Task: estimate the PET-OMAD-S (machine-learned potential) result for a (100) slab of Si$_2$CGe in Pmn2$_1$, #31 (t$_{film}$ = 6.9 Å).
Answer: surface energy σ 1.3 J/m²

Task: estimate the GGA-PBE result for SnCSi$_6$ in R3m, #160.
Answer: lattice constant a 7.529 Å and c-axis length 9.346 Å

Q: What does GGA-PBEsol give for $\mathrm{Ge_{Al}}$ (site 2 of 4) in GaAl$_4$PSb$_4$ in R3m, #160 (1 out of 16)?
A: The lattice constant a is 4.275 Å, the c-axis length is 51.95 Å, the mean dopant–neighbour distance over the 4 closest atoms is 2.629 Å and the volumetric strain based on volume per atom is 0.389 %.

Task: estimate the PET-MAD-S 1.6 (machine-learned potential) result for IrCuAl$_4$ in I422, #97.
Answer: atomic volume 15 Å^3/atom

Task: estimate the PET-OMAD-S (machine-learned potential) result for In$_2$BrCl in Pm, #6.
Answer: atomic volume 29 Å^3/atom

Task: estimate the PBE+D3 result for a (010) slab of K$_2$CuAs in Cmcm, #63 (t$_{film}$ = 19.1 Å) (remark: doubtful: it includes the strain energy of another functional's geometry).
Answer: surface energy σ 0.9 J/m²

Q: What does HSE give for the (110) surface of zinc-blende GaSb in F-43m (6.6 Å film)?
A: The ionization potential is 5.0 eV.
In the lab, it shows an ionisation energy of 4.91 eV ((110) face).

Task: estimate the GGA-PBEsol result for a (0001) slab of nickel subsulfide in R32, #155 (t$_{film}$ = 14.0 Å).
Answer: computed bandgap 0.0 eV
Experimentally, bulk Ni3S2 (R32) has a band gap of 0 eV (a metal, no gap).